| Formula | Space group | System | lab value | Theory | Remark | Result |
|---|---|---|---|---|---|---|
| SrSn2Se3 | P-3m1 | - | - | PBEsol | without LO-TO splitting | highest-frequency Γ mode without LO–TO splitting 164 cm^-1 |
| Mg$_5$VO$_6$ | C2/m | (010) slab, 9.0 Å film | - | r2SCAN | - | average nearest-neighbor distance 2.038 Å; slab thickness d between the centres of the outermost atoms 7.363 Å; shortest interatomic distance 1.961 Å |
| La$_4$PdAg$_3$ | P4/mmm | - | - | HSE06 | - | calculated electronic band gap 0.00 eV |
| W5MoAl2 | P-4m2 | - | - | BEEF-vdW | - | D(E) averaged from about 0.4 eV below to about 0.4 eV above E$_F$ 0.406 states/eV per atom |
| RuIr4 | I4/m | (100) surface, 12.1 Å film | - | HSE06 | - | calculated electronic band gap 0.00 eV |
| KNaRu$_2$O$_6$ | C2/c | Li on the Na site (Li$_{\mathrm{Na}}$), 25% Li | - | PBEsol+DMFT | not the ground state | largest persistent d-electron local moment in the paramagnet 0.715 μB; maximum equal-time d-shell moment 1.573 μB |
| Sn$_2$Pb$_3$STe$_4$ | Imm2 | - | - | PBEsol | doubtful: the gap is so narrow that the bands may be inverted | CBM effective mass 0.32 mₑ |
| V | Im-3m | Gd on a lattice site (Gd$_{\mathrm{V}}$), 1 in 32 | - | MACE-MPA-0 (machine-learned potential) | - | energy of substitution 2.58 eV |
| SrAu2ZnGa | I-4m2 | neutral Sr interstitial, 25-atom cell | - | r2SCAN | - | maximum atomic displacement in the host lattice 2.006 Å |
| Ca$_2$Au$_8$Sn | P-1 | neutral missing Ca atom (v$_{\mathrm{Ca}}$), 33-atom cell, from the pure elements | - | PBEsol | - | defect formation enthalpy ΔH$_f$ 3.19 eV |
| BaO$_2$F | R3m | P on the O site (P$_{\mathrm{O}}$) (4-fold site), 1 in 16 | - | HSE06 | doubtful: the cells may differ in a second way, such as a distortion that only some of them made, so their differences needn't come from the stated change | D(E) averaged from about 0.4 eV below to about 0.4 eV above E$_F$ 0.424 states/eV per atom |
| NbSe$_2$I$_2$ | C2/m | 2D form, 1 layer | - | HSE12 | - | calculated electronic band gap 2.32 eV |
| SrRuO3 | I4/mcm | - | SrRuO3 (Pnma): ordered moment = 1.4 μB (for Ru, neutron powder diffraction) | HSE12s | - | highest spin magnetic moment among all atomic sites 1.319 μB |
| Al2BP3 | - | (100) film, about 7 Å thick (on the ordered crystal's own axes), with As for the outermost P | - | LDA | - | CBM depth below vacuum 4.74 eV |
| MgPt$_5$Ag$_2$ | I4/mmm | (100) slab, 7.9 Å film | - | r²SCAN+SOC | - | D(E) averaged from about 0.2 eV below to about 0.2 eV above E$_F$ 0.776 states/eV per atom |
| CaPd$_7$ | Fm-3m | neutral missing Pd atom (v$_{\mathrm{Pd}}$) (next to 2 Ca and 10 Pd), 32-atom cell, Pd-rich | - | r²SCAN+SOC | doubtful | defect formation enthalpy ΔH$_f$ 1.02 eV |